Simulation summary

formula, space group, system, functional, remark, computed band gap [eV], experiment
Cd2 Hg1 Te3, "Imm2, No. 44", -, SG4, -, 0.22, -
Au3 In1 O6, "P-1, No. 2", -, DFT-PBEsol, doubtful: it relaxed to a cell whose proportions differ from the given one's by over 8%, 1.05, -
Al7 As2 Sb5, "R3m, No. 160", at 1.5 GPa, DFT-r2SCAN, -, 0.90, -
C4 Fe3 Mn1, "Pmm2, No. 25", in the unit cell of MnFe3B4, DFT-HSE06, -, 0.00, -
MgGeO3 (magnesium metagermanate), "P2_1/m, No. 11", uniaxial [010] strain of +3%, vdW-DF-cx, -, 3.02, "unstrained MgGeO3 (Pbca): optical gap = 5.68 eV (polycrystal, 295 K, diffuse reflectance)"
Ga7P3As4, R3m, -, HSEsol, -, 1.64, -
Al1 Ga1 La1 Zn2, "Imm2, No. 44", +1% equibiaxial strain in (001), DFT-HSE06, -, 0.00, -
HfSiO4 (hafnium silicate), "Cmmm, No. 65", +1.2% equibiaxial strain in (010), DFT-HSE06, -, 3.50, unstrained HfSiO4 (amorphous): band gap = 6.0 eV
Ga1 In9 Pb2, "P4/mmm, No. 123", -, BEEF-vdW, -, 0.00, -
Cd2 Hg1 S3, "Imm2, No. 44", -, DFT-HSE06, -, 1.51, -
Ba5Bi2OSe, P4/mmm, -, DFT-r2SCAN, -, 0.83, -
F1 H4 Na5, "R-3m, No. 166", +1% equibiaxial strain in (0001), AM05, -, 3.50, -
Ca1 Cu2 Mg1 P2, "P-3m1, No. 164", -, HSE12s, doubtful, 0.25, -
Cu3 Mg2 Si1, "R-3m, No. 166", -, SCAN, -, 0.00, -
C2H6Zn, P21/c, -, HSE12, -, 5.95, -
Se5 Te3 W4, "Cm, No. 8", -, HSE06@PBE, -, 1.28, -